Calculated properties

With GGA-PBEsol, we obtain for corundum-type In2O3 (uniaxially strained by +3% along [0001]) a volume of 12.9 Å³ per atom. When unstrained In2O3 (R-3c) is measured, the volume is 12.61 Å³/atom (diffraction).

Calculations on Pd3Pt3GeSi2 [P-6] with GGA-PBE yield a volume of 15.0 Å³ per atom.

Calculations on CuPt-ordered GaAs0.5Sb0.5 with r²SCAN yield a volume of 25.8 Å³ per atom.

Calculations on CaMnO3 [No. 140] with PET-OMat-S (machine-learned potential) yield a volume of 10.8 Å³ per atom.

With SevenNet-0 (machine-learned potential), we obtain for BaSrIn2O5 [No. 9] a volume of 16.9 Å³ per atom.

With GFN1-xTB (tight binding), we obtain for W2MoSnS8 [No. 187] (remark: doubtful: it relaxed to a cell whose proportions differ from the given one's by over 8%) a volume of 17.1 Å³ per atom.

With GGA-PBE, we obtain for A15 Nb3Al [Pm-3n] (+1% uniaxial strain along [110]) (remark: doubtful: the cells may differ in a second way, such as a distortion that only some of them made, so their differences needn't come from the stated change) a volume of 17.5 Å³ per atom.

With GGA-PBEsol, we obtain for zeta′-Au5Sn (remark: doubtful: the k-mesh, or the interpolation on it, may be too coarse) a volume of 18.1 Å³ per atom. When Au5Sn (R32) is measured, the volume is 17.88 Å³/atom (diffraction).

With SevenNet-l3i5 (machine-learned potential), we obtain for CaV2O6 [No. 12] (uniaxially strained by +0.5% along [001]) a volume of 15.6 Å³ per atom.

Calculations on AgGaTe2 [No. 123] (under 1 GPa) with PET-OMat-S (machine-learned potential) yield a volume of 24.8 Å³ per atom. In the lab, AgGaTe2 (I-42d) at ambient pressure shows a volume of 29.51 Å³/atom (diffraction).

Calculations on TiO2 [Fd-3m] with Buckingham (force field) yield a volume of 25.5 Å³ per atom. In the lab, TiO2 (P42/mnm) shows a volume of 10.41 Å³/atom (diffraction).

Calculations on ordered In0.5Al0.5N [No. 123] with PET-MAD-S 1.6+D3(BJ) (machine-learned potential) yield a volume of 10.5 Å³ per atom.

With PBE+U, we obtain for Mn2Fe2V2O9 [No. 165] a volume of 10.9 Å³ per atom.

Calculations on AuSbSSe [Amm2] (at 1 GPa) with CHGNet 0.3.0 (machine-learned potential) yield a volume of 22.1 Å³ per atom.

With PBE+D3(BJ), we obtain for ordered Mo0.5W0.5S2 [No. 187] (+1% (0001) biaxial strain) a volume of 17.7 Å³ per atom.

Calculations on rocksalt RbBr with GGA-PBE yield a volume of 43.2 Å³ per atom. In the lab, it shows a volume of 40.65 Å³/atom (diffraction).

With PET-OMat-S (machine-learned potential), we obtain for spinel Fe2TiO4 [No. 227] a volume of 11.5 Å³ per atom. In the lab, it shows a volume of 11.14 Å³/atom (diffraction).

With PET-OMAD-S (machine-learned potential), we obtain for CsCl-type LaZn (-3% (111) biaxial strain) a volume of 24.0 Å³ per atom. In the lab, unstrained LaZn (Pm-3m) shows a volume of 26.37 Å³/atom (diffraction).

Calculations on Cs2CuCoF6 [No. 225] with PET-OMat-S (machine-learned potential) yield a volume of 15.6 Å³ per atom.

With Stillinger-Weber (force field), we obtain for ordered Cd0.5Hg0.5Te [No. 160] (uniaxially strained by +1.5% along [0001]) a volume of 34.1 Å³ per atom.

Calculations on ordered Si0.5Ge0.5 [No. 8] (-1% (010) biaxial strain) with PET-MAD-S 1.6 (machine-learned potential) yield a volume of 21.1 Å³ per atom.

With revPBE, we obtain for layered LiCoO2 a volume of 8.4 Å³ per atom. Experiment gives it a volume of 8.04 Å³/atom (298 K, diffraction).

Calculations on Ga3As2Sb [No. 119] with GGA-PBE yield a volume of 25.9 Å³ per atom.

Calculations on TiMoS5 [No. 31] with GGA-PBEsol (remark: doubtful: the cell's symmetry or starting geometry may have kept it from a lower structure) yield a volume of 22.9 Å³ per atom.